Calculated properties

According to DFT-HSE06, diyttrium carbide electride has a formation energy from the elements of -0.37 eV/atom. According to HSEsol, beta-K2SO4-type barium orthosilicate has a formation energy from the elements of -3.19 eV/atom. Measurements on it find a formation enthalpy of -2297 kJ/mol, or -3.401 eV/atom (298 K, calorimetry). According to optB86b-vdW, lillianite Pb3Bi2S6 has a formation energy from the elements of -0.51 eV/atom. According to HSEsol, cubic magnesium germanide has a formation energy from the elements of -0.33 eV/atom. Experimentally, it has a formation enthalpy of -115 kJ/mol, or -0.398 eV/atom. At the LAK level, orthorhombic BaZn2As2 shows a formation energy from the elements of -0.78 eV/atom. At the r²SCAN+rVV10 level, paraelectric antimony sulfide iodide shows a formation energy from the elements of -0.38 eV/atom. In the lab, SbSI (phase not stated) shows a formation enthalpy of -25.4 kcal/mol (vapour pressure measurement). According to HSE06+D3, D024 HfPd3 (#194) has a formation energy from the elements of -1.05 eV/atom. In experiments on HfPd3 (P63/mmc), the formation enthalpy is -354 kJ/mol, or -0.9172 eV/atom (powder, direct synthesis calorimetry). According to PET-OMat (a learned potential that was trained on PBE), at its own relaxed structure and not DFT's, cubic Laves phase CePt2 has a formation energy from the elements of -1.01 eV/atom.